DFT results

HISS+SOC predicts that Ga3TeSeS [Cm] has a calculated smallest direct gap of 2.050 eV and a hole mass (harmonic mean over directions) of 0.391 m_e.
r2SCAN predicts that Y at the Ta position (YTa) in Ta2O5 [Pmmn] (dopant: Y, 25%) has a lattice constant a of 3.917 Å, a lattice constant b of 13.27 Å, a lattice constant c of 3.875 Å, a mean distance from the doped site to its 6 nearest neighbours of 2.221 Å and a change in volume per atom of 3.996 %.
PBEsol gives Ba2AuGa3Al4 [P-4m2] a density of states within about 0.4 eV of the Fermi level of 0.361 states/eV per atom.
r2SCAN gives Ca3Mg2AgTl6Al3 [F222] (remark: doubtful: the cell and its end members may not have kept one structure) an energy of mixing from CaMgTl2Al and CaAgTl2Al in the I-4m2 structure of -1.613 meV/atom.
PBEsol+DMFT predicts that a neutral Rh vacancy in FeIr2Rh [Pmm2] (32-atom cell) (remark: not the ground state) has a largest lasting moment of a d shell in the paramagnet of 1.917 μB and a largest instantaneous moment of a d shell of 2.477 μB.
HSE06 predicts that a (100)-oriented surface of SrRuSn3 [I4mm] (thickness t = 7.2 Å) (remark: doubtful: it includes the strain energy of another functional's geometry) has a surface energy of 0.8 J/m2.
r2SCAN gives a (100)-oriented surface of BaAuSn3 [I4mm] (thickness t = 10.0 Å) a calculated band gap of 0.0 eV.
r2SCAN predicts that a (100)-oriented surface of BiGaO3 [Pnma] (thickness t = 8.4 Å) has a calculated band gap of 2.8 eV.
r2SCAN predicts that the (100) surface of PtCuAl4 [C2/m] (6.7 Å film) has a density of states within about 0.2 eV of the Fermi level of 0.547 states/eV per atom.
r2SCAN gives a (100)-oriented surface of MgScHf [P4/nmm] (thickness t = 7.9 Å) a mean distance to the nearest neighbour of 3.052 Å, a distance between the film's outermost nuclei of 6.550 Å and a shortest distance between two atoms of 2.868 Å.
r2SCAN predicts that InGaB2As3Sb [P1] has a density of 5.650 g/cm³, a mean distance to the nearest neighbour of 2.232 Å, a lattice constant a of 6.650 Å, a lattice constant b of 7.561 Å, a lattice constant c of 7.808 Å and a mean distance from In to its 4 nearest neighbours of 2.610 Å.
r2SCAN gives a (110)-oriented surface of Sc3ZnAl2 [P4/mmm] (thickness t = 9.3 Å) a surface energy of 1.4 J/m2.
r2SCAN+D3(BJ) gives a freestanding sheet of Ge2PtSe2Te2 [C2/m] (N = 3 layers) a cleavage energy of 0.4 J/m2.
r2SCAN+D3(BJ)-ATM+SOC predicts that the (110) surface of Mg2AuAg [Fm-3m] (6.9 Å film) has a surface energy of 1.1 J/m2.
r2SCAN+D3(BJ) predicts that a neutral vacancy on the Nb sublattice (VNb) in Hf3TiNbN5 [R3m] (simulation box of 40 atoms) has a density of states within about 0.4 eV of the Fermi level of 0.324 states/eV per atom.
HSE06 predicts that a (100)-oriented surface of Y2Pd2Au [P4/mbm] (thickness t = 11.1 Å) has a work function of 3.1 eV.
LDA gives Cl at the O position (ClO) (next to 1 Cr and 2 Sc) in Sc2IrCrO8 [Cmmm] (dopant: Cl, 6.25%) a density of states within about 0.4 eV of the Fermi level of 0.526 states/eV per atom, a spin polarisation near the Fermi level of 15.80 %, a net spin moment of the cell of 4.668 μB and a largest spin moment on one atom of 1.627 μB.
HISS predicts that a (10-11) thin film of YSi2 (ca. 8 Å thick) has a calculated band gap of 0.0 eV.
r2SCAN gives a (010)-oriented surface of HfTa2MoC4 [C2/m] (thickness t = 7.9 Å) a density of states within about 0.2 eV of the Fermi level of 0.456 states/eV per atom.
r2SCAN+rVV10 predicts that ScPtGe [Pnma] has a density of states within about 0.4 eV of the Fermi level of 0.378 states/eV per atom.
PET-OMat-S (machine-learned potential) gives neutral antisite vanadium on the Sn sublattice in V3Sn [P4/mmm] (32-atom simulation cell, V-rich chemical potentials) a formation energy of 0.3 eV.
r2SCAN+rVV10 gives PbCd3Se4 [Pm] (remark: doubtful: it includes the strain energy of another functional's geometry) a formation energy of -0.6 eV/atom.
HSE06 gives a (100)-oriented surface of Rb2MgCl2Br2 [I4/mmm] (thickness t = 5.0 Å) a calculated smallest direct gap of 5.376 eV.
PBEsol predicts that lautite (CuAsS) has a volume of 19 Å³/atom. Measurements on it find a volume of 19.37 Å³/atom (diffraction).
HSE06 predicts that Cd4P7Te [P1] (small pair separation) has a calculated widest gap near the Fermi level of 1.571 eV and a calculated gap between filled and empty levels of 1.571 eV.
r2SCAN predicts that Gd2Bi2S3O3 [Cm] has a largest spin moment on one atom of 6.750 μB.
PBEsol gives CaC2-type YC2 a density of states within about 0.4 eV of the Fermi level of 0.254 states/eV per atom.
PBEsol gives Co4Pt4Ni5Rh [Pm] a formation energy of 0.0 eV/atom.
r2SCAN predicts that Sn substituting for S in stannite Cu2ZnGeS4 [I-42m] (6.25% Sn) has a lattice constant a of 5.312 Å, a lattice constant c of 10.76 Å, a mean distance from the doped site to its 4 nearest neighbours of 2.581 Å and a change in volume per atom of 2.475 %.
LDA gives a neutral Zn vacancy (site 2 of 3) in Zn6Se5Te [P31m] (36-atom cell) a net spin moment of the cell of 0.000 μB and a largest spin moment on one atom of 0.000 μB.
PBEsol predicts that Ca3Y3As2PS3 [Cm] (remark: doubtful: the gap is so narrow that the bands may be inverted) has an electron effective mass of 0.26 m_e.
HSE06+D3(BJ) predicts that Te at the S position (TeS) (site 5 of 9) in Nb2S9 [P-1] (dopant: Te, 2.78%) has a calculated widest gap near the Fermi level of 1.779 eV and a calculated gap between filled and empty levels of 1.779 eV.